ordered RbTa0.75Nb0.25O3 [Im-3m], cell parameters taken from K4Ta3NbO12 by r2SCAN meta-GGA => ⟨d_NN⟩ 2.160 angstrom, average distance from the Rb site to its 12 nearest neighbors 2.823 angstrom
NaFeO6Br [P312], on the lattice of NaFeO6I by SCAN => highest spin magnetic moment among all atomic sites 1.723 μ_B
CuCrSe2 [R3m], at 15 GPa by r2SCAN meta-GGA => lattice parameter along the a axis 3.523 angstrom, unit-cell parameter c 18.63 angstrom, volumetric mass density 6.805 g/cm^3, ⟨d_NN⟩ 2.304 angstrom, min. Cr–1NN distance 2.418 angstrom, maximum first-shell Cr–neighbour separation r_max 2.682 angstrom; vs expt.: CuCrSe2 (R3m) at ambient pressure: a = 3.677, c = 19.38 Å (X-ray powder diffraction)
TiMoWAl [P4mm] by PET-OMat-S (machine-learned potential) (remark: without LO-TO splitting) => top zone-centre optical mode 313 1/cm